tetragonal Ga3 P2 Sb1 (I-4m2), (001) in-plane biaxial strain of +2.4% / r²SCAN (remark: without LO-TO splitting) / ω_max(Γ): 338 cm^-1; vs observed: Ga3 P2 Sb1 (alloy, F-43m): highest zone-centre phonon = 335 cm⁻¹ (film, Raman scattering)
cubic Au1 Cu4 Rh1 (F-43m) / HSE06 / bulk modulus: 154 GPa
AlB2-type NbB2 / r²SCAN / electrical resistivity at 300 K: 10 micro-ohm cm; vs observed: resistivity = 32 μΩ cm (AlB2 type, 298 K)
Cu2ZnI3Cl (Cm) / LDA / bulk modulus: 32 GPa